formula & space group & system & experiment & functional & remark & result \\
\hline
CaAlF6 & Fm-3m & - & - & r²SCAN & - & calculated energy gap 0.00 eV \\
Pt5Se6Te4 & P3m1 & - & - & r²SCAN+D3(BJ) & - & DOS near EF (about ±0.4 eV) 0.301 states/eV per atom \\
GaAlSeS & P3m1 & nanosheet, 4-layer & - & PBEsol+D3 & - & conduction-band effective mass 0.50 m0 \\
LaAg5Zn7 (100) surface & C2 & 13.7 Å thick film & - & HSE & - & work function Φ 4.01 eV \\
NiAs-type CoS (10-10) surface & P6_3/mmc & 14.3 Å thick film & - & HSE & - & calculated energy gap 0.00 eV \\
PtPd5 (010) surface & C2/m & 8.2 Å thick film & - & HSE & - & calculated energy gap 0.00 eV \\
stannite Cu2ZnGeTe4 & - & - & - & r²SCAN0 & - & calculated energy gap between occupied and unoccupied states 1.327 eV \\
monoclinic Nb6C5 & C2/m & Ag on the Nb site (Ag_Nb) (site 2 of 2), 1 of 18 replaced & - & GGA-PBEsol & - & DOS near EF (about ±0.4 eV) 0.316 states/eV per atom \\
orthorhombic LaTiO3 & Pnma & Se substituting for O (4-fold site), 1 in 24 & - & HSE & doubtful: it includes the strain energy of another functional's geometry & substitution energy 5.21 eV \\
Sr3Sc2Cu2O5Se2 & I4/mmm & neutral Sc vacancy, 28-atom cell & undoped Sr3Sc2Cu2O5Se2 (I4/mmm): band gap = 2.9 eV & r²SCAN+D3(BJ)-ATM & doubtful: the moment doesn't fit the electron count, so bands are partly filled on this k-mesh & calculated widest DOS gap near the Fermi level EF 2.436 eV; calculated energy gap between occupied and unoccupied states 0.000 eV \\
MgCd3TeSe3 & P1 & - & - & HSE & - & a-axis length 4.394 Å; lattice parameter b 7.603 Å; cell length c 8.400 Å; mass density 5.043 g cm⁻³; mean nearest-neighbour distance 2.652 Å; average bond length from Te to its 4 closest atoms 2.786 Å \\
Mg2MnI6 & P-31m & - & - & LDA & - & net spin moment 0.56 μB per atom \\